Compound, Space group, System, experiment, Functional, Remark, Result
ScNbPS2, R3m, -1.5% biaxial strain in the (0001) plane, -, optB88-vdW, -, V/N 19 Å³/atom
GeHf2N4, Pm, -, -, GGA-PBEsol, -, V/N 15 Å³/atom
KAgCl2 (potassium dichloroargentate(I)), P-3m1, lattice parameters set to RbAgCl2 values, -, PW91, -, direction-averaged hole mass mh (harmonic mean) 1.711 m₀
LiAgH2O2, Pma2, at p = 6 GPa, -, r²SCAN+D3(BJ), -, direction-averaged hole mass mh (harmonic mean) 1.377 m₀
LaYO3 (lanthanum yttriate), P3m1, -, -, TPSS, -, calculated smallest direct gap 4.596 eV
SnSiO4, R-3m, -, -, GGA-PBEsol, -, electron band mass 0.56 m₀
tungsten molybdenum selenide (W3MoSe8), Pmm2, -, -, rev-vdW-DF2, doubtful, direction-averaged hole mass mh (harmonic mean) 0.937 m₀
In3GaAsBi3, Pmm2, -, -, PET-OMat-S (machine-learned potential), -, modulus of rigidity (Hill average) 16.69 GPa; Young's modulus (Voigt–Reuss–Hill average) 42.99 GPa
β-indium(II) selenide, -, (0001)-plane biaxial strain: -1.5%, "unstrained InSe (P63/mmc): band gap = 1.34 eV (12 K, photoluminescence)", LDA, -, calculated smallest direct gap 0.558 eV
FeCS3, R-3c, -, -, GGA-PBEsol, -, ΔHf 0.0 eV per atom
PbSi2CGe2, P3m1, -, -, PET-OMat-S (machine-learned potential), -, V/N 21 Å³/atom
W3S5Te, -, 2D form, -, HSE06, -, calculated Eg 2.4 eV